Calculated properties

T′-phase Eu$_2$CuO$_4$ was studied in DFT (r2SCAN), where its mean electron mass equals 0.90 m_e. ZrCr$_3$Ge$_2$ (space group P6$_3$/mmc) was studied in DFT (r2SCAN), where its reflectance (450 nm) equals 50 %, its reflectance (550 nm) equals 51 %, its reflectance (633 nm) equals 55 % and its reflectance (650 nm) equals 56 %. Y$_6$TeSe$_5$ (space group C2/m) was studied in r²SCAN+rVV10, where its unscreened plasma energy of free electrons equals 3.97 eV, its least unscreened plasma energy over polarisations equals 3.07 eV, its lowest plasmon equals 16.83 eV, its plasmonic quality −ε1/ε2 at 633 nm equals 1.4, its sunlight absorbed by an opaque piece equals 37 % and its daylight through a 10 nm film equals 70 %. Within DFT (r2SCAN), HfIr$_3$B$_4$ (space group P6$_3$/m) is found to have a volume of 10.9 Å³/atom. Measurements on it find a volume of 10.75 Å³/atom (diffraction). La2RuB10 (space group Pbam) was studied in DFT (r2SCAN), where its nearest neighbours (B–B) equals 1.71 Å, its nearest neighbours (Ru–B) equals 2.24 Å and its nearest neighbours (La–B) equals 2.97 Å. Pd$_8$Si$_2$Te (space group C2/m) was studied in DFT (r2SCAN), where its resistivity times mean free path along worst axis equals 20.1 ×10⁻¹⁶ Ω m². Co3Sn2S2 (space group R-3m) was studied in DFT (r2SCAN), where its colour CIELAB (L*) equals 71, its colour CIELAB (a*) equals 1, its colour CIELAB (b*) equals 0.00 and its colour CIELAB (C*) equals 1. CsTlW$_2$O$_8$ (space group P$\bar{3}$m1) was studied in hybrid DFT (HSE06), where its theoretical band gap equals 4.89 eV. Within DFT (r2SCAN), LaPd$_5$Si$_2$ (space group Immm) is found to have a plasma frequency of 3.60 eV, a rms Fermi velocity of 4.78 ×10⁵ m/s, a resistivity times mean free path of 18.9 ×10⁻¹⁶ Ω m², a lowest plasma frequency of 3.00 eV, a highest plasma frequency of 3.96 eV and a resistivity times mean free path along best axis of 15.9 ×10⁻¹⁶ Ω m². Ca$_6$RhGa$_2$ (space group P$\bar{6}$2m) was studied in DFT (r2SCAN), where its interband ε2 (0.5 eV) equals 61, its interband ε2 (0.75 eV) equals 45, its interband ε2 (1 eV) equals 34, its interband ε2 (1.25 eV) equals 25, its interband ε2 (1.5 eV) equals 30 and its interband ε2 (2 eV) equals 13. CaAlNbO$_5$ (space group C2/c) was studied in r²SCAN + spin-orbit coupling, where its valence spin splitting equals 0.00 meV, its valence spin splitting coefficient α equals 0.00 eV Å, its conduction spin splitting equals 0.00 meV and its conduction spin splitting coefficient α equals 0.00 eV Å. Within hybrid DFT (HSE06), C$_{13}$H$_{14}$FeO$_5$ (space group P$\bar{1}$) is found to have a theoretical least direct gap of 5.07 eV and a theoretical band gap with spin-orbit coupling of 5.07 eV. BaNiSn$_2$ (space group R$\bar{3}$m) was studied in DFT (r2SCAN), where its nearest neighbours (Ni–Sn) equals 2.67 Å and its nearest neighbours (Ba–Sn) equals 3.50 Å. Within hybrid DFT (HSE06), Bi$_2$MgInO$_6$ (space group R3) is found to have a theoretical least direct gap of 1.12 eV and a theoretical band gap with spin-orbit coupling of 0.85 eV. Within r²SCAN+rVV10, EuMnBi$_2$ (space group I4/mmm) is found to have a wavelength (dip in reflectance) of 560 nm and a reflectance (dip in reflectance) of 39 %. Within DFT (r2SCAN), Ca6PdSi2 (space group P-62m) is found to have a net moment of 0.03 μB/atom.